According to DFT (r2SCAN), cubic MgLaNi4 (space group F-43m) (biaxially strained by +1.5% in the (001) plane) has a D_calc of 7.376 g/cm^3, an average distance from each atom to its closest neighbor of 2.604 Å, a minimum first-shell distance around Mg of 2.889 Å, a maximum distance from Mg to its first-shell neighbors of 3.076 Å and an out-of-plane strain ε⊥ for the (001) orientation of -1.675 %.
At the hybrid DFT (HSE06) level, rhombohedral CsBr3 (space group R-3m) shows a D_calc of 2.579 g/cm^3, an average distance from each atom to its closest neighbor of 2.828 Å, a lattice parameter a of 5.999 Å, a unit-cell parameter c of 23.10 Å and a mean Cs-site bond distance (CN = 6) of 3.704 Å.
According to DFT (r2SCAN), monoclinic MnZnF4 (space group C2/c) has a D_calc of 4.685 g/cm^3, an average distance from each atom to its closest neighbor of 2.014 Å, a lattice parameter a of 11.12 Å, a lattice parameter b of 5.300 Å, a unit-cell parameter c of 5.104 Å and a lattice parameter β (conventional cell) of 112.3 deg.
According to DFT (r2SCAN), hexagonal Cu2GaFeO4 (space group P-6m2) has a D_calc of 5.921 g/cm^3, an average distance from each atom to its closest neighbor of 1.877 Å, a lattice parameter a of 2.991 Å, a unit-cell parameter c of 22.92 Å and a mean Fe-site bond distance (CN = 6) of 2.025 Å.
At the DFT (r2SCAN) level, orthorhombic Pd6CoAl2 (space group Fmmm) (remark: not the ground state) shows a D_calc of 9.757 g/cm^3, an average distance from each atom to its closest neighbor of 2.556 Å, a lattice parameter a of 4.050 Å, a lattice parameter b of 10.38 Å, a unit-cell parameter c of 12.17 Å and a mean Co-site bond distance (CN = 12) of 2.666 Å.
At the DFT (r2SCAN) level, hexagonal CaAgGe (space group P63/mmc) shows a D_calc of 5.600 g/cm^3, an average distance from each atom to its closest neighbor of 2.822 Å, a lattice parameter a of 4.562 Å, a unit-cell parameter c of 7.257 Å and a mean Ag-site bond distance (CN = 3) of 2.634 Å.
According to hybrid DFT (HSE06), CsBH2F2 (space group P1) has a D_calc of 2.798 g/cm^3, an average distance from each atom to its closest neighbor of 1.608 Å, a lattice parameter a of 5.174 Å, a lattice parameter b of 5.572 Å and a unit-cell parameter c of 7.585 Å.
According to DFT (r2SCAN), Mg2Zr2NiPdIn2 (space group P-4m2) has a D_calc of 6.917 g/cm^3, an average distance from each atom to its closest neighbor of 2.884 Å, a lattice parameter a of 4.737 Å, a unit-cell parameter c of 6.696 Å and a mean Ni-site bond distance (CN = 8) of 2.882 Å.
According to DFT-PBEsol, orthorhombic Ce2Cu2Cd (space group Immm) has a D_calc of 8.360 g/cm^3, an average distance from each atom to its closest neighbor of 2.723 Å, a lattice parameter a of 4.579 Å, a lattice parameter b of 6.037 Å and a mean Ce-site bond distance (CN = 15) of 3.287 Å.
At the DFT (r2SCAN) level, tetragonal Ag5F4Cl (space group I4/m) shows a D_calc of 6.806 g/cm^3, an average distance from each atom to its closest neighbor of 2.405 Å, a lattice parameter a of 7.916 Å, a unit-cell parameter c of 5.068 Å and a mean Cl-site bond distance (CN = 6) of 2.659 Å.
At the DFT (r2SCAN) level, monoclinic Hf2CrSi2 (space group C2/m) (opposite spins on successive (010) layers) shows a D_calc of 9.476 g/cm^3 and an average distance from each atom to its closest neighbor of 2.506 Å.
At the DFT-PBEsol level, hexagonal Na3Ba3Sb2Bi (space group P-62m) shows a D_calc of 4.967 g/cm^3, an average distance from each atom to its closest neighbor of 3.360 Å, a lattice parameter a of 8.459 Å, a unit-cell parameter c of 5.036 Å and a mean Ba-site bond distance (CN = 15) of 3.929 Å.
At the DFT (r2SCAN) level, NiPtSi2 (space group Pmc21) shows a D_calc of 9.561 g/cm^3, an average distance from each atom to its closest neighbor of 2.316 Å, a lattice parameter a of 3.453 Å, a lattice parameter b of 5.811 Å, a unit-cell parameter c of 5.365 Å and a mean Ni-site bond distance (CN = 10) of 2.529 Å.
According to DFT-PBEsol, monoclinic Ba2BiTaO6 has a D_calc of 8.131 g/cm^3, an average distance from each atom to its closest neighbor of 2.161 Å, a lattice parameter a of 10.39 Å, a lattice parameter b of 6.010 Å, a unit-cell parameter c of 6.089 Å and a lattice parameter β (conventional cell) of 125.2 deg.
At the hybrid DFT (HSE06) level, Rb3NbCO8 (space group Cm) shows a D_calc of 3.481 g/cm^3, an average distance from each atom to its closest neighbor of 1.771 Å, a lattice parameter a of 9.446 Å, a lattice parameter b of 9.870 Å, a unit-cell parameter c of 6.037 Å and a lattice parameter β (conventional cell) of 124.0 deg.
At the DFT (r2SCAN) level, cubic NbCo2Pt (space group Fm-3m) shows a D_calc of 12.11 g/cm^3, an average distance from each atom to its closest neighbor of 2.624 Å, a lattice parameter a of 6.060 Å and a mean Pt-site bond distance (CN = 8) of 2.624 Å.
At the DFT-PBEsol level, HfHgGa2 (space group P4/mmm) shows a D_calc of 12.04 g/cm^3, an average distance from each atom to its closest neighbor of 2.909 Å, a lattice parameter a of 4.235 Å, a unit-cell parameter c of 3.988 Å and a mean Hg-site bond distance (CN = 12) of 2.937 Å.
According to DFT (r2SCAN), rhombohedral MoAg (space group R-3m) has a D_calc of 10.39 g/cm^3, an average distance from each atom to its closest neighbor of 2.756 Å, a lattice parameter a of 2.756 Å, a unit-cell parameter c of 14.86 Å and a closest interatomic contact involving molybdenum of 2.756 Å.
Experiment gives ZrSe2 (P-3m1) a density of 5.47 g/cm³. At the r2SCAN+D3(BJ) level, rhombohedral ZrSe2 (space group R3m) shows a D_calc of 5.418 g/cm^3, an average distance from each atom to its closest neighbor of 2.708 Å, a lattice parameter a of 3.690 Å, a unit-cell parameter c of 19.43 Å and a mean Zr-site bond distance (CN = 6) of 2.709 Å.
According to hybrid DFT (HSE06), tetragonal Nb2Co2GaAs (space group I-42d) has a D_calc of 8.317 g/cm^3, an average distance from each atom to its closest neighbor of 2.423 Å, a lattice parameter a of 5.630 Å, a unit-cell parameter c of 11.29 Å and a mean As-site bond distance (CN = 4) of 2.402 Å.
At the DFT (r2SCAN) level, tetragonal Pb2CdSnTe4 (space group P4/mmm) (P4mm configuration, 57% heteroatomic pairs) shows a D_calc of 7.348 g/cm^3 and an average distance from each atom to its closest neighbor of 3.142 Å.
In experiments on Kr (P63/mmc), a = 4 Å (film, 26 K). In experiments on Kr (solid, Fm-3m), the density is 3.09 g/cm³ (solidified gas). At the HSE06+D3 level, Kr (space group P63/mmc) shows a D_calc of 2.442 g/cm^3, an average distance from each atom to its closest neighbor of 4.318 Å, a lattice parameter a of 4.318 Å and a mean Kr-site bond distance (CN = 12) of 4.319 Å.
According to HSE06+D3, trigonal HfZr2Se6 (space group P-31c) has a D_calc of 5.968 g/cm^3, an average distance from each atom to its closest neighbor of 2.666 Å, a lattice parameter a of 6.514 Å and a unit-cell parameter c of 12.64 Å.
At the DFT (r2SCAN) level, cubic NbAu2Zn (space group Fm-3m) shows a D_calc of 13.60 g/cm^3, an average distance from each atom to its closest neighbor of 2.798 Å, a lattice parameter a of 6.461 Å and a mean Au-site bond distance (CN = 8) of 2.798 Å.
At the DFT-PBEsol level, tetragonal Fe3GaIn2 (space group P4/mmm) shows a D_calc of 8.965 g/cm^3, an average distance from each atom to its closest neighbor of 2.573 Å, a lattice parameter a of 3.084 Å, a unit-cell parameter c of 9.089 Å and a mean In-site bond distance (CN = 8) of 2.750 Å.
At the DFT (r2SCAN) level, cubic VCo3 (space group Pm-3m) (biaxially strained by +1.6% in the (001) plane) shows a D_calc of 8.843 g/cm^3, an average distance from each atom to its closest neighbor of 2.461 Å, a minimum first-shell distance around V of 2.461 Å, a maximum distance from V to its first-shell neighbors of 2.498 Å and an out-of-plane strain ε⊥ for the (001) orientation of -1.442 %.
At the DFT (r2SCAN) level, tetragonal Rb2Sc2Sb2S (space group I4/mmm) shows a D_calc of 3.933 g/cm^3, an average distance from each atom to its closest neighbor of 2.908 Å, a lattice parameter a of 4.951 Å, a unit-cell parameter c of 18.48 Å and a mean Sb-site bond distance (CN = 4) of 3.129 Å.
At the DFT (r2SCAN) level, tetragonal ZrAgPb (space group I4/mmm) shows a D_calc of 10.14 g/cm^3, an average distance from each atom to its closest neighbor of 2.967 Å, a lattice parameter a of 4.181 Å, a unit-cell parameter c of 15.23 Å and a mean Pb-site bond distance (CN = 9) of 2.988 Å.
At the DFT (r2SCAN) level, rhombohedral Sr4Pd2Au (space group R3m) (R3m configuration, 75% heteroatomic pairs) shows a D_calc of 5.955 g/cm^3, an average distance from each atom to its closest neighbor of 3.220 Å, a lattice parameter a of 5.299 Å and a unit-cell parameter c of 52.30 Å.
According to DFT (r2SCAN), rhombohedral La4NiAg2Ga (space group R-3m) has a D_calc of 7.182 g/cm^3, an average distance from each atom to its closest neighbor of 3.116 Å, a lattice parameter a of 5.306 Å, a unit-cell parameter c of 25.59 Å and a mean Ni-site bond distance (CN = 8) of 3.147 Å.
According to DFT (r2SCAN), monoclinic PbSnZn2Te4 (space group C2/m) has a D_calc of 7.126 g/cm^3, an average distance from each atom to its closest neighbor of 2.967 Å, a lattice parameter a of 14.41 Å, a lattice parameter b of 4.276 Å, a unit-cell parameter c of 7.421 Å and a lattice parameter β (conventional cell) of 99.72 deg.
At the DFT-PBEsol level, hexagonal Fe2InN (space group P63/mmc) shows a D_calc of 8.598 g/cm^3, an average distance from each atom to its closest neighbor of 2.134 Å, a lattice parameter a of 2.951 Å, a unit-cell parameter c of 12.32 Å and a mean Fe-site bond distance (CN = 3) of 1.918 Å.